| crystal | symmetry | case | measured | method | remark | result |
|---|---|---|---|---|---|---|
| ordered Sn0.25Ge0.125Si0.625 | P1 | - | - | PET-OMAD-S (machine-learned potential) | - | aggregate compressional wave velocity V_P 5.372 km/s; transverse elastic wave velocity in the polycrystal 2.978 km/s; Debye temperature from elastic constants 344.7 K |
| δ-TiH2 | Fm-3m | (110) surface, 7.8 Å film | - | PET-MAD-S 1.6 (machine-learned potential) | - | specific surface energy 1.6 J/m2 |
| w-boron nitride(11-20) surface | P63mc | t_film = 3.8 Å | - | HSE06@PBE | - | E_vac − E_VBM 7.1 eV |
| K4Na2Al2As3P | P1 | - | - | DFT-PBE | - | a-axis lattice constant 6.471 Å; lattice constant b 6.776 Å; c-axis length 8.847 Å |
| YPb3 | Pm-3m | - | a = 4.823 Å (diffraction) | DFT-PBE | - | a-axis lattice constant 4.899 Å; crystal density 10.04 g/cm3; mean distance to the closest neighbouring atom 3.464 Å; minimum interatomic distance 3.464 Å |
| TiTaSi4 | P21/m | (010) surface, 7.2 Å film | - | DFT-PBE | - | work function Φ 4.3 eV |
| ordered Mg0.75Zn0.25O(11-20) surface | R-3m | t_film = 4.5 Å | - | DFT-PBEsol | - | specific surface energy 2.2 J/m2 |
| titanium monoselenide | - | slab cut parallel to the (100) plane, t ≈ 10 Å, outermost Se atoms replaced with B | - | vdW-DF2 | - | net spin moment 0.1 μB per atom |
| ordered Zr0.5Ti0.5Si(010) surface | Pmc21 | t_film = 15.5 Å | - | RPBE | - | computed bandgap energy 0.0 eV |
| BaAl4 | I4/mmm | Ga(Al) defect (5-fold site), +1.5% biaxial strain in the (001) plane, 1/20 doping | - | DFT (LDA) | - | substitution energy E_sub -0.4 eV |
| vacancy-ordered double perovskite rubidium hexabromoplatinate | - | v(Br)[0] defect, 36-atom host supercell, chemical potentials taken from the elemental phases | - | DFT-PBE | - | defect formation enthalpy ΔH_f 1.2 eV |
| rock-salt yttrium arsenide(001) surface | - | t_film = 23.0 Å | - | DFT-r2SCAN | - | electronic DOS in a window of about ±0.2 eV centered on the Fermi energy 0.055 states/eV per atom |
| WMoSe2Te2 | P-6m2 | Cl(Se) defect, on 1 of 8 sublattice sites | - | rev-vdW-DF2 | - | a-axis lattice constant 3.429 Å; c-axis length 13.49 Å; mean distance between the dopant and its 3 nearest neighbours 2.546 Å; lattice volume change on a per-atom basis 0.157 % |
| BiSbSeTe2 | C2/m | - | - | PET-OMat-S+D3(BJ) (machine-learned potential) | - | bulk elastic modulus 35 GPa |
| TaNb3V2N6 | P3m1 | - | - | DFT (LDA) | - | electronic DOS in a window of about ±0.4 eV centered on the Fermi energy 0.184 states/eV per atom |
| In2GaAlSb4 | I-42m | - | - | PET-MAD-S 1.6 (machine-learned potential) | - | bulk elastic modulus 45 GPa |
| bismuth selenochloride(010) surface | Pnma | t_film = 4.2 Å | - | PBEsol+D3(BJ) | - | E_vac − E_VBM 5.5 eV |
| molybdenum disulfide | - | Mo(S)[0] defect in a sheet, periodic cell with 36 atoms | - | DFT-PBE | doubtful | EA 4.4 eV |
| hexagonal sodium phosphide | - | Te(P) defect, on 1 of 6 sublattice sites | - | RPBE | doubtful | substitution energy E_sub -0.7 eV |
| calcium hydride | Fm-3m | - | CaH2 (Pnma): volume 11.98 Å³/atom (diffraction) | DFT (LDA) | - | cell volume per atom 12 Å3/atom |
| Ga2AlAs3 | Imm2 | - | - | BLYP+D3(BJ) | - | computed bandgap energy 0.6 eV |
| Mg2SiGeN4 | Pc | - | - | DFT-PBEsol | - | computed bandgap energy 3.6 eV |
| W3ReS6Se2 | Cm | P substituting for Se (next to 2 Re and 1 W), 25% P | - | DFT (LDA) | doubtful | electronic DOS in a window of about ±0.4 eV centered on the Fermi energy 0.157 states/eV per atom |
| Na2MgS2 | P-4m2 | - | - | DFT-PBEsol | - | average electronic part of the relative permittivity 3.481; static refractive index n(0) averaged over directions 1.866; birefringence n_∥ − n_⊥ relative to the optic axis -0.099 |